SCAN predicts that Sn2MgO3 [Pmn21] (remark: doubtful: it includes the strain energy of another functional's geometry) has a formation energy of -1.72 eV per atom.
r²SCAN gives Sc₂Zr₃N₄ [P3̄m1] a formation energy of -1.90 eV per atom.
DFT-LDA gives Nb3Ir [Pm-3n] (+2.4% biaxial strain in the (111) plane) a density of states within about 0.2 eV of the Fermi level of 0.717 states/eV per atom.
PET-OMat-S (machine-learned potential) gives Ni₂AuAgPb₄ [P2/m] a bulk modulus of 63 GPa.
r²SCAN predicts that Mo₇Co₆ [R3̄m] has a formation energy of 0.10 eV per atom.
rSCAN gives Pb₂LiCuS₂F₂ [P4̄m2] (remark: doubtful) a hole mass (harmonic mean over directions) of 1.385 m_e.
GGA-PBEsol predicts that TiCoPtAl [P4₂22] has a lowest optical phonon at the zone centre (negative if imaginary) of -39.42 cm⁻¹.
TM gives BaCo₂Ge [P6₃/mmc] (external pressure of 6 GPa) a density of states within about 0.2 eV of the Fermi level of 1.216 states/eV per atom, a spin polarisation near the Fermi level of -39.76 % and a largest spin moment on one atom of 1.231 μB.
HSE predicts that Ti₄NbN₅ [I4/mmm] has a calculated band gap of 0.00 eV.
rVV10 gives C16H4Cl4N4 [P-1] (at 1 GPa) (remark: doubtful) a hole mass (harmonic mean over directions) of 1.332 m_e.
PET-OMat-S (machine-learned potential) predicts that TbFe₄Au [F4̄3m] has a longitudinal speed of sound in a polycrystal of 4.274 km/s, a transverse speed of sound in a polycrystal of 2.335 km/s and an elastic Debye temperature of 313.8 K.
r²SCAN predicts that B-type Sc₂O₃ has a volume of 11.2 Å³ per atom. Experimentally, Sc2O3 (Ia-3) has a volume of 11.89 Å³/atom (296 K, diffraction).
r2SCAN0 gives Li₂Ta₂SeTe₃ [P3m1] (external pressure of 1 GPa) a calculated band gap of 1.67 eV.
rVV10 gives C₁₂H₁₀Cl₂ZnN₂O₄ [P1̄] (ε_[100] = -3%, uniaxial) an electron effective mass of 2.37 electron masses.
HSE06+D3 predicts that Pt5S8Se2 [P-3m1] (+2% uniaxial strain along [1-100]) has a volume of 19.1 Å³ per atom.
BLYP gives HfFeCu4 [F-43m] a density of states within about 0.2 eV of the Fermi level of 1.290 states/eV per atom, a spin polarisation near the Fermi level of -60.46 % and a largest spin moment on one atom of 2.075 μB.
SevenNet-0+D3(BJ) (machine-learned potential) predicts that Hf₄O₄TeS₃ [I4mm] (I4mm-ordered, unlike-pair fraction 57%) has a volume of 15.8 Å³ per atom.
r²SCAN predicts that Cu₄NiSn [C2] (cell parameters taken from Cu₄AuSn) has a density of states within about 0.2 eV of the Fermi level of 0.409 states/eV per atom.
MS1 predicts that SrCu₃O₄ [P4/mmm] has a density of states within about 0.2 eV of the Fermi level of 0.238 states/eV per atom and a largest spin moment on one atom of 0.634 μB.
HSE gives Ag2Se3 [Immm] (on the lattice of Ag2Te3) a calculated band gap of 0.00 eV.
MS0 predicts that AgCuHgSnSe4 [Ama2] has a density of states within about 0.4 eV of the Fermi level of 0.251 states/eV per atom.
HSE gives MgHg3S2Se2 [Fmm2] a formation energy of -0.56 eV per atom.
GGA-PBEsol predicts that Sc3Sb2Te [C2/c] (remark: doubtful: it relaxed to a cell whose proportions differ from the given one's by over 8%) has a density of states within about 0.4 eV of the Fermi level of 0.432 states/eV per atom and an energy relative to the Immm order of -0.187 meV/atom.
GGA-PBEsol gives β-Si₃N₄ a calculated smallest direct gap of 4.380 eV. Experimentally, Si3N4 (Fd-3m) has a band gap of 4.85 eV (powder, soft X-ray emission and absorption).
rVV10 gives C₇H₅NO₅ [P1̄] (+0.75% equibiaxial strain in (001)) an electron effective mass of 3.42 electron masses.
PBEsol+DMFT predicts that TiNiCo₂ [P4/mmm] has a largest lasting moment of a d shell in the paramagnet of 0.441 μB, a largest instantaneous moment of a d shell of 1.615 μB and a mass enhancement of the quasiparticles of 1.743.
HSE06+D3(BJ) gives hexagonal Sb2Te [P-3m1] (-3% uniaxial strain along [11-20]) a volume of 29.3 Å³ per atom.
TM gives Sr₃Pt [P6₃22] (remark: doubtful: it includes the strain energy of another functional's geometry) a formation energy of -0.37 eV per atom.
sX-LDA predicts that Sn₂ZnCdTe₄ [P3m1] (+2% biaxial strain in (0001), no Poisson relaxation) has a calculated smallest direct gap of 0.634 eV.
HSEsol gives TaCoPd₆ [P6̄m2] a magnetic moment of 0.31 μB per atom.
vdW-DF gives CaTiSeO₆ [P3̄1m] (remark: doubtful: a missing or small moment may come from starting with too little spin, or none) a density of states within about 0.4 eV of the Fermi level of 0.634 states/eV per atom and a largest spin moment on one atom of 0.000 μB.
GGA-PBEsol gives La₂V₂C₃ [C2/m] a volume of 15.5 Å³ per atom.